Within HSE, trigonal Ca3Fe2PbO9 in P-3m1, #164 (same cell size and shape as Ba3Fe2PbO9) is found to have a maximum local spin moment of 3.755 μ_B.
triclinic C4N5S3 in P-1, #2 (at p = 2 GPa) was studied in rVV10, where its cell volume per atom equals 12.5 Å³ per atom. As measured, C4N5S3 (P-1) at ambient pressure has a volume of 13.91 Å³/atom (293 K, diffraction).
GeSb2Te4 in I-4m2 was studied in LDA (remark: doubtful: it includes the strain energy of another functional's geometry), where its ΔEf equals 0.01 eV/atom. As measured, GeSb2Te4 (layered tetradymite-like, R-3m) has a formation enthalpy of -79.14 kJ/mol (298 K, silver-saturated, extrapolated from 455-505 K, EMF of galvanic cells).
Within r²SCAN, trigonal MgZn5Se2Te4 in P3m1, #156 (+1.5% [1-100] uniaxial strain) is found to have a cell volume per atom of 27.5 Å³ per atom.
Within r²SCAN, Hf4MgC2As in P-6m2 (+0.8% uniaxial strain along [0001]) is found to have a cell volume per atom of 17.1 Å³ per atom.
Within r2SCAN+D3(BJ), 2H-NbS2 in P63/mmc, #194 (+1.5% [1-100] uniaxial strain) is found to have a D(E) averaged from about 0.2 eV below to about 0.2 eV above EF of 0.900 states/eV per atom, an E(ε) − E(0) of 2.048 meV atom⁻¹ and a σ (uniaxial, tension positive) of 2.414 GPa.
HfFeNiSi2 in Cccm was studied in SCAN, where its D(E) averaged from about 0.2 eV below to about 0.2 eV above EF equals 0.462 states/eV per atom.
hexagonal La3IrCuNiAl3 in P-62m, #189 was studied in SOGGA, where its D(E) averaged from about 0.4 eV below to about 0.4 eV above EF equals 0.676 states/eV per atom.
Within HISS, orthorhombic Ta3PbC in Cmcm, #63 is found to have a D(E) averaged from about 0.2 eV below to about 0.2 eV above EF of 0.400 states/eV per atom.
Within GGA-PBEsol, rhombohedral V3Mn4Ga in R-3m, #166 is found to have a D(E) averaged from about 0.2 eV below to about 0.2 eV above EF of 0.559 states/eV per atom, a spin polarization around the Fermi energy of -67.80 % and a maximum local spin moment of 0.982 μ_B.
Tl2CdTiS4 in I-42m was studied in HSE (remark: doubtful: it includes the strain energy of another functional's geometry), where its ΔEf equals -0.83 eV/atom.
triclinic Fe10CoPt in P-1, #2 was studied in r²SCAN, where its cell volume per atom equals 12.0 Å³ per atom.